When Ba2BiTaO6 in Pmm2 is calculated with GGA-PBE, the lattice constant a is 4.079 Å, the b-axis length is 8.041 Å, the lattice constant c is 5.573 Å, the density is 6.910 g/cc and the mean nearest-neighbor separation is 2.140 Å.
In the lab, unstrained WO3 (P4/nmm) shows a = 5.303, c = 3.935 Å (diffraction). In the lab, unstrained WO3 (monoclinic, P21/c) shows a density of 7.2 g/cm³. We ran GGA-PBE on α-tungsten trioxide in P4/nmm ((110) biaxial strain, ε = -1%) and found that its lattice constant a is 5.318 Å, its lattice constant c is 3.958 Å, its density is 6.877 g/cc, its mean nearest-neighbor separation is 1.826 Å and its d$_{max}$ from W to its first coordination shell is 1.910 Å.
We ran GGA-PBE on B$_{2}$NAs in P$\bar{4}$m2 and found that its lattice constant a is 2.998 Å, its lattice constant c is 4.306 Å, its density is 4.743 g/cc, its mean nearest-neighbor separation is 1.788 Å, its shortest center-to-vertex distance in the N coordination polyhedron is 1.721 Å and its d$_{max}$ from N to its first coordination shell is 1.721 Å.
We ran GGA-PBE on VZrHf$_{2}$ in Imm2 ((001) biaxial strain, ε = -0.5%) and found that its lattice constant a is 3.364 Å, its b-axis length is 9.794 Å, its lattice constant c is 4.972 Å, its density is 10.12 g/cc, its mean nearest-neighbor separation is 2.801 Å and its shortest center-to-vertex distance in the Hf coordination polyhedron is 2.783 Å.
When InAuO in Cmme is calculated with GGA-PBE, the lattice constant a is 6.407 Å, the b-axis length is 8.479 Å, the lattice constant c is 4.764 Å, the density is 8.412 g/cc and the mean nearest-neighbor separation is 2.157 Å.
When Sn$_{2}$HgPb$_{2}$Te$_{5}$ in P4mm ((001) biaxial strain, ε = +1%) is calculated with r2SCAN meta-GGA (remark: doubtful: the k-mesh, or the interpolation on it, may be too coarse), the lattice constant a is 4.493 Å.
We ran GGA-PBE on GaInPSb in R3m (-0.8% [0001] uniaxial strain) and found that its lattice constant a is 4.294 Å, its lattice constant c is 21.27 Å, its density is 4.945 g/cc, its mean nearest-neighbor separation is 2.590 Å, its shortest center-to-vertex distance in the Ga coordination polyhedron is 2.559 Å and its d$_{max}$ from Ga to its first coordination shell is 2.681 Å.
Experimentally, MgSe (Fm-3m) has a = 5.45 Å (rock-salt, 298 K) and a density of 4.2 g/cm³ (rock salt). When rock-salt magnesium selenide in Fm$\bar{3}$m is calculated with r2SCAN meta-GGA, the lattice constant a is 5.464 Å, the density is 4.205 g/cc, the mean nearest-neighbor separation is 2.732 Å and the minimum pair distance r$_{min}$ around Mg sites is 2.732 Å.
When Ru3Co2Ga5 in R-3m (-1.5% biaxial strain in the (0001) plane) is calculated with GGA-PBE, the lattice constant a is 4.136 Å, the lattice constant c is 26.25 Å, the density is 9.859 g/cc, the mean nearest-neighbor separation is 2.516 Å, the shortest center-to-vertex distance in the Co coordination polyhedron is 2.489 Å and the d$_{max}$ from Co to its first coordination shell is 2.931 Å.
When NiPdGeSi in Pmn2$_{1}$ ((001) biaxial strain, ε = -3%) is calculated with GGA-PBEsol, the lattice constant a is 3.317 Å, the b-axis length is 5.333 Å, the lattice constant c is 6.136 Å, the density is 8.133 g/cc, the mean nearest-neighbor separation is 2.353 Å and the shortest center-to-vertex distance in the Ni coordination polyhedron is 2.387 Å.
When WTaC$_{2}$ in C2/m ((001) biaxial strain, ε = -1.5%) is calculated with GGA-PBEsol, the lattice constant a is 10.15 Å, the b-axis length is 3.057 Å, the lattice constant c is 5.480 Å, the density is 15.44 g/cc, the mean nearest-neighbor separation is 2.140 Å and the shortest center-to-vertex distance in the W coordination polyhedron is 2.126 Å.
We ran GGA-PBEsol on Al$_{2}$Co in P$\bar{3}$m1 (at 8 gigapascals) and found that its lattice constant a is 2.702 Å, its lattice constant c is 5.970 Å, its density is 4.967 g/cc, its mean nearest-neighbor separation is 2.397 Å, its shortest center-to-vertex distance in the Co coordination polyhedron is 2.397 Å and its d$_{max}$ from Co to its first coordination shell is 2.397 Å.